DFT results

According to PET-MAD-S 1.6+D3(BJ) (machine-learned potential), β-GaS has a volume of 21.4 Å³/atom. In experiments on GaS (P63/mmc), the volume is 21.57 Å³/atom (diffraction).

At the GGA-PBEsol level, ordered Cd0.2Zn0.8S0.8Te0.1Se0.1 (space group Pm) shows a volume of 21.4 Å³/atom.

According to GGA-PBEsol, Sn2CoCdO6 (space group R3) has a volume of 12.0 Å³/atom.

At the SevenNet-0 (machine-learned potential) level, ZnCd2Te3 (space group Imm2) shows a volume of 34.0 Å³/atom.

At the PET-OMAD-S (machine-learned potential) level, Pd3Zn (space group P63/mmc) shows a volume of 14.2 Å³/atom.

At the GFN1-xTB (tight binding) level, InP shows a volume of 26.7 Å³/atom. Experimentally, it has a volume of 25.03 Å³/atom (diffraction).

According to SevenNet-l3i5 (machine-learned potential), NiCoB2 (space group P21/m) has a volume of 8.0 Å³/atom.

At the MACE-MPA-0 (machine-learned potential) level, ThHfSi2O8 (space group I-4m2) shows a volume of 12.4 Å³/atom.

According to GGA-PBE, ordered Hg0.6Zn0.2Cd0.2Se0.2Te0.8 (space group Cm) has a volume of 33.9 Å³/atom.

According to SevenNet-0 (machine-learned potential), GeCSi6O16 (space group P-4) has a volume of 14.0 Å³/atom.

At the GGA-PBE level, Bi2SbAs3 (space group Cm) shows a volume of 28.7 Å³/atom.

According to MACE-MPA-0 (machine-learned potential), tetragonal TiPbO3 (space group P4mm) has a volume of 14.4 Å³/atom. When it is measured, the volume is 12.68 Å³/atom (298 K, diffraction).